Calculations on Si$_{7}$C [P-43m] with MACE-MPA-0 (machine-learned potential) yield a Voigt–Reuss–Hill shear modulus of 39.17 GPa, a Young's modulus (Voigt–Reuss–Hill average) of 101.2 GPa, a mixing energy relative to C and Si in the Fd-3m structure of 169.5 meV/atom, a VRH Poisson's ratio of 0.293, a theoretical Vickers hardness (H$_{v}$, empirical model) of 5.914 GPa and a polycrystalline longitudinal sound velocity of 7.312 km/s.
Calculations on Sn2GeSiO8 [Cmm2] with PBE yield a cell length a of 6.485 Å, a unit-cell edge length b of 6.501 Å and a c of 6.060 Å.
With HSE06@PBE, we obtain for Hg$_{3}$O$_{2}$Cl$_{2}$(010) surface [P2$_{1}$/c] (10.6 Å film) (remark: doubtful: the cells may differ in a second way, such as a distortion that only some of them made, so their differences needn't come from the stated change) a valence band maximum below the vacuum level of 8.12 eV.
With r2SCAN, we obtain for TiTaSi$_{4}$(010) surface [P2/c] (8.6 Å film) a density of states within about 0.2 eV of the Fermi energy of 0.576 states/eV per atom.
With PBE, we obtain for zinc blende indium(III) phosphide an atomic volume of 26.4 A^3/atom. As measured, it has a volume of 25.27 Å³/atom (diffraction).
Calculations on ordered AlP$_{0.5}$As$_{0.25}$Sb$_{0.25}$(010) surface [Cm] (10.1 Å film) with PET-OMAD-S+D3(BJ) (machine-learned potential) yield a surface formation energy of 1.02 J/m^2.
Calculations on a neutral vacant Ni site (VNi) in Pt$_{3}$NiAl$_{4}$ [R3] (under -0.5% of biaxial strain in the (0001) plane ({111} on the underlying cubic axes), 32-atom cell, from the pure elements) with PBEsol yield a defect formation energy of 1.22 eV.
With r2SCAN, we obtain for CoPd$_{2}$Ni$_{3}$(010) surface [Amm2] (5.6 Å film) a work function φ of 4.71 eV.
With PBE, we obtain for a substitutional K impurity at the Cs site (KCs) in CsOs$_{2}$O$_{6}$ [I4$_{1}$/amd] (1 in 4) a density of states within about 0.4 eV of the Fermi energy of 0.605 states/eV per atom.
With PET-OMAD-S (machine-learned potential), we obtain for ordered Zr$_{0.5}$Ti$_{0.5}$Si$_{2}$ [Amm2] an atomic volume of 15.1 A^3/atom.
Calculations on the (010) surface of SnGeSi4 [Imm2] (4.0 Å film, hydrogen-capped) with PBEsol yield a calculated lowest direct band-gap energy E$_{dir}$ of 1.473 eV.
With PBE, we obtain for a neutral vacant Ta site (VTa) in ordered Ta$_{0.75}$Nb$_{0.25}$C [Pm-3m] (32-atom cell) an average outward movement of the atoms coordinating the defect site of 0.020 Å and a largest displacement of a host atom of 0.080 Å.
Calculations on AuCu3-type YIn$_{3}$(111) surface (7.9 Å film) with r2SCAN yield a surface formation energy of 0.78 J/m^2.
With PBE, we obtain for W substituting for V in SbVSe4 [P-6m2] (under +2% of biaxial strain in the (0001) plane (on the ordered crystal's own axes), 1 in 4) a density of states within about 0.4 eV of the Fermi energy of 0.534 states/eV per atom, a spin polarization near E$_{F}$ of -13.45 % and a maximum local spin moment of 1.159 μ_B.
With PBE, we obtain for SnPbSi$_{3}$CGe$_{4}$ [Cm] a density of states within about 0.2 eV of the Fermi energy of 0.145 states/eV per atom.
With PBEsol+D3(BJ), we obtain for the (110) surface of zinc-blende BP [F-43m] (6.4 Å film) a calculated bandgap energy of 0.45 eV. When bulk BP (F-43m) is measured, the band gap is 2.1 eV.
Calculations on a neutral Ga vacancy in InGaN2 [I-42d] (32-atom cell) with r2SCAN yield a total spin magnetic moment of the cell of 3 μ_B and a maximum local spin moment of 0.496 μ_B.
With r2SCAN, we obtain for ordered La$_{2}$Hf$_{1.5}$Ti$_{0.5}$O$_{7}$ [R-3m] a conduction-band effective mass of 2.44 m_e.
Calculations on yttrium monochloride [R-3m] with PBE yield a density of states within about 0.2 eV of the Fermi energy of 1.605 states/eV per atom and an average v$_{F}$ of 0.872 10⁵ m/s.
With HSEsol, we obtain for NaZnP(100) surface [P4/nmm] (6.0 Å film) a calculated lowest direct band-gap energy E$_{dir}$ of 1.102 eV.
Calculations on a neutral interstitial H atom (H$_\text{i}$) in 2H-aluminium phosphide (36-atom cell, P-rich) with r2SCAN (remark: doubtful: it includes the strain energy of another functional's geometry) yield a defect formation energy of 2.46 eV.
With PBEsol, we obtain for a substitutional Se impurity at the Cl site (SeCl) (next to 1 Fe and 4 Li) in Li$_{4}$CuFeCl$_{8}$ [C2/m] (12.5% Se) a cell length a of 11.07 Å, a unit-cell edge length b of 5.133 Å, a c of 10.33 Å, an average distance from the dopant site to its 5 nearest neighbors of 2.555 Å and an atomic volume change ΔΩ/Ω$_{0}$ of 1.151 %.
With LDA, we obtain for a neutral Se vacancy in a sheet of Ga2SeS (32-atom cell) an E$_{vac}$ − E$_{CBM}$ of 4.74 eV.
With PBE, we obtain for CdGeFe$_{4}$O$_{8}$ [F-43m] a total magnetic moment per atom of 1.29 μ_B/atom.